DFT results

formula, symmetry, method, result, lab value
RbClO4, Pnma, the Bethe-Salpeter equation (on r2SCAN's bands), BSE binding energy of the lowest singlet exciton 2.677 eV; exciton singlet–triplet splitting 735.1 meV; splitting between the lowest singlet and the first non-dark singlet 1187 meV; E(first bright exciton) − E(S1) 1187 meV, -
PbTi3O7, P2_1/m, HSE06, theoretical energy gap 3.41 eV, -
YScO3, Pnma, r2SCAN, "energy of the next band above the CBM at the same k-point, relative to the CBM 0.10 eV; minimum energy spacing between the highest and second-highest valence bands near the band edge 0.07 eV; hole effective mass in the lightest direction 0.62 m_0; mh* along the heaviest direction 4.51 m_0; absolute VBM offset between spin channels 0.00 eV; splitting between the top two valence bands at the VBM 0.14 eV", -
Pb4SnS5, R-3m, HSE06, theoretical energy gap 0.59 eV, "Pb0.8Sn0.2S (alloy, Pnma): band gap = 1.22 eV (295 K, diffuse reflectance)"
In6WO12, R-3, r2SCAN, "aa component of the lattice thermal conductivity tensor at 300 K (BTE with r2SCAN force constants) 3.10 W/(m·K); component of the lattice thermal conductivity tensor along b at 300 K (DFT-r2SCAN, BTE) 3.10 W/(m·K); lattice thermal conductivity along [001] at 300 K obtained by solving the BTE with r2SCAN force constants 4.04 W/(m·K); phonon mean-free-path at a normalised accumulated thermal conductivity of 0.5 at 300 K (Peierls–Boltzmann equation, r²SCAN) 39.7 nm; isotope-pure κph at T = 300 K, averaged over directions (BTE, r2SCAN) 3.41 W/(m·K); four-phonon scattering fraction for heat-carrying modes at 300 K from the Boltzmann transport equation with r2SCAN 6.0 %", -
ramsdellite TiO2, Pnma, r2SCAN+rVV10, formation enthalpy -3.32 eV per atom, TiO2 (phase not stated): formation enthalpy = -944 kJ/mol (298 K)
As4Te3Se3, R3m, "AMSET without the carriers' screening of phonons (r2SCAN's bands fitted to HSE06's, with spin-orbit coupling)", "p-type PF_max (AMSET, best axis, 600 K) 21.3 μW/(cm K²); p-type conductivity at p = 10¹⁹ cm⁻³ and 600 K (AMSET) 25 S/cm; hole drift mobility μ computed using AMSET at a carrier density of 10¹⁹ cm⁻³ and 600 K 15 cm²/Vs", -
GdTeBr, Pmmn, HSE06, theoretical direct band gap 2.31 eV, -